DFT results

GaAlN2 (P4/mmm, no. 123), +1% uniaxial strain along [110]; r²SCAN; lowest optical phonon at the zone centre (negative if imaginary): 219.3 cm⁻¹; mean electronic relative permittivity: 5.926; vs lab value: Al0.5Ga0.5N (alloy, P63mc): electronic permittivity = 4.4 (film, in the basal plane, infrared ellipsometry)
VCoSe4 (Cmmm, no. 65), at 7.5 GPa; BLYP; density of states within about 0.2 eV of the Fermi level: 0.937 states/eV per atom
VGe2Sb (P3m1), at 4 GPa; LDA; calculated band gap: 0.00 eV
Zn2CdMg3O6 (Cm, no. 8), -1.2% biaxial strain in the (001) plane; HSE06@PBE; calculated band gap: 3.14 eV
hexagonal GeO2, -1.2% biaxial strain in the (0001) plane; PET-MAD-S 1.6+D3(BJ) (machine-learned potential); volume: 13.1 Å³/atom; vs lab value: unstrained GeO2 (P3221): volume = 13.53 Å³/atom (diffraction)
CuSbF4 (Cmmm, no. 65), at 8 GPa; PBEsol; volume: 13.4 Å³/atom
AlGaIn2N4 (P3m1, no. 156); PBE; volume: 13.6 Å³/atom
ZnCdGe4O10 (Amm2, no. 38), -0.8% biaxial strain in the (001) plane; r²SCAN; calculated band gap: 1.59 eV
BPO4 (P1); PBEsol; volume: 10.1 Å³/atom; vs lab value: BPO4 (P3121): volume = 9.48 Å³/atom (diffraction)
Bi2Sb2As3Br3 (Cm, no. 8), -1.2% uniaxial strain along [010]; PBE+D3(BJ); longest distance from Bi to its first shell of neighbours: 2.982 Å; mean transverse strain: 0.487 %
ZnMgO2 (P3m1, no. 156), +2% biaxial strain in the (0001) plane; GW (G₀W₀@LDA); calculated band gap: 3.66 eV; vs lab value: ZnMgO2 (alloy, P63mc): band gap = 4.5 eV (film)
barium monoferrite (BaFe2S4) (I4/m), -2% uniaxial strain along [100]; CHGNet 0.3.0 (machine-learned potential); volume: 21.0 Å³/atom